## SnTi3C2 MAX phase
r2SCAN meta-GGA results
mean atomic volume: 13.3 Å³/atom

## La2NiMnO6 (lanthanum nickel manganite) (Fm-3m)
r2SCAN meta-GGA results
magnetization M: 0.50 μB per atom
experimental value: La2NiMnO6 (P21/c): saturation moment per atom 0.439 μB (polycrystal, 5 K, magnetization up to 5 T)

## Al5FeGd3 (C2/m)
r2SCAN meta-GGA results
theoretical density: 6.11 g/cm3
E_hull (compound itself excluded from the hull): 22 meV per atom
E_coh per atom: 4.32 eV atom⁻¹
N(EF): 0.59 per eV per atom

## RuLaSbO6 (P312)
r2SCAN meta-GGA results
maximum atomic magnetic moment μ_max: 1.15 μB

## K2Cu2Cd(CN)6 (Cm)
r2SCAN meta-GGA results
magnetization M: 0.00 μB per atom

## V2O5 (vanadium pentoxide) (C2/m), spin polarization neglected
r2SCAN+rVV10 results
formation energy from the elements: -2.46 eV atom⁻¹
experimental value: V2O5 (Pmmn): formation enthalpy -373 kcal/mol (298 K)

## PdCl2 (palladium(II) chloride) (C2/m)
r2SCAN+rVV10 results
theoretical density: 4.31 g/cm3
E_coh per atom: 3.03 eV atom⁻¹
experimental value: PdCl2 (phase not stated): cohesive energy 2.83 eV per atom (heats of formation); PdCl2 (rhombic, Pnnm): density 4 g/cm³

## Ni2ZrAl (Fm-3m)
GGA-PBE results
magnetization M: 0.00 μB per atom

## BaP2N4 (P-62m)
r2SCAN meta-GGA results
bulk modulus B0: 121 GPa

## Mo3Fe2O8 (R3m)
r2SCAN+U results
donor d-state share of the VB top or acceptor d-state share of the CB bottom (whichever is smaller): 63 %

## Rb2Ti2O5 (rubidium dititanate) (C2/m)
r2SCAN+rVV10 results
shear elastic modulus: 35 GPa
elastic modulus (E): 91 GPa

## PbInHgLi (P2/m)
r2SCAN meta-GGA results
magnetization M: 0.00 μB per atom

## SnCu2Tl2Se4 (P42/mcm)
r2SCAN+rVV10 results
formation energy from the elements: -0.29 eV atom⁻¹

## FeK2SiO4 (Pc)
r2SCAN meta-GGA results
magnetization M: 0.00 μB per atom

## ZnFeKP2 (Cccm)
r2SCAN meta-GGA results
maximum atomic magnetic moment μ_max: 2.87 μB
magnetic polarization J: 0.00 T
min(E_non-FM) − EFM: -396 meV per magnetic atom

## SnIn2Ni (P-3m1)
r2SCAN meta-GGA results
magnetization M: 0.00 μB per atom